At the DFT-PBE level, Ir1 Nb1 Pt1 Ta5 (No. 25) (on the lattice of NbMo5IrPt) shows a calculated E<sub>g</sub> of 0.00 eV.
In experiments on unstrained Si3N4 (P31c), the optical gap is 5.6 eV (powder, diffuse reflectance edge). According to GFN1-xTB (tight binding), α-Si3N4 (P31c) (+1% uniaxial strain along [1-100]) has a calculated E<sub>g</sub> of 5.05 eV.
According to DFT-PBEsol, Al2Mo (Fm-3m) (remark: doubtful) has a magnetic moment per atom of 0.22 μ_B/atom.
At the LAK level, Cl1 Cu1 Mg1 P1 (No. 25) shows a density of states within about 0.2 eV of the Fermi energy of 0.218 states/eV per atom and a mean Fermi speed of 4.926 10⁵ m/s.
At the GW (G₀W₀@PBE) level, Ga1 P1 Se4 (No. 82) shows a calculated E<sub>g</sub> of 2.57 eV.
As measured, SiO2 (P63/mmc) at ambient pressure has a volume of 15.23 Å³/atom (diffraction). At the DFT-r2SCAN level, β-tridymite SiO<sub>2</sub> (at 4 GPa) shows a cell volume per atom of 16.5 Å^3/atom.
At the rigid-ion Morse (force field) level, Ge1 O7 Sc2 Si1 (No. 8) shows a cell volume per atom of 12.1 Å^3/atom.
According to DFT-PBE, Y2Ni3AsCl (R3m) has a mass density of 6.125 g/cm^3, a mean nearest-neighbour distance of 2.469 Å, an a-axis length of 5.445 Å, a c of 14.71 Å and a ⟨d<sub>NN</sub>⟩ (As site, 3-fold coordination) of 2.333 Å.
At the DFT-PBEsol level, a sheet of TiReS4 (-0.75% biaxial strain in its plane) shows a density of states within about 0.2 eV of the Fermi energy of 0.345 states/eV per atom, an E<sub>strain</sub> of 1.790 meV atom⁻¹ and a mean in-plane 2D stress (positive = tensile) of -1.127 N/m.
At the HSE03+SOC level, ordered Al<sub>0.5</sub>Ga<sub>0.5</sub>As (No. 123) shows a calculated E<sub>g</sub> of 0.00 eV.
According to optB88-vdW, Zr2S3Te (P3m1) has a density of states within about 0.2 eV of the Fermi energy of 0.192 states/eV per atom.
According to DFT-PBE, Ni9Ga3C (P4/mmm) (+0.75% biaxial strain in the (001) plane) has a cell volume per atom of 11.4 Å^3/atom.
According to PW91, Sr2TiNbO6 (P4/mmm) has a density of states within about 0.2 eV of the Fermi energy of 0.206 states/eV per atom.
According to DFT-r2SCAN, Al1 Bi1 Fe2 O6 (No. 146) has a largest local magnetic moment (spin contribution) of 3.976 μB.
According to MACE-MPA-0 (machine-learned potential), Ag3Cu3Sn2 (Pm) (+1% biaxial strain in the (100) plane) has an E<sub>strain</sub> of 0.918 meV atom⁻¹ and a mean in-plane normal stress in the tension-positive convention of 0.862 GPa.
At the Stillinger-Weber (force field) level, ordered Hg<sub>0.75</sub>Zn<sub>0.25</sub>Se (No. 156) shows a lowest zone-center optical phonon frequency (negative if imaginary) of 30.40 1/cm.